Computed values

| formula | symmetry | method | lattice constant a [Å] | experiment |
|---|---|---|---|---|
| pyrite-type NiS2 | Pa-3 | HSE06 | 5.743 | a = 5.668 Å (vaesite) |
| cubic perovskite CsCaCl3 | Pm-3m | revPBE | 5.573 | a = 5.399 Å (cubic perovskite, 260 K, neutron powder diffraction) |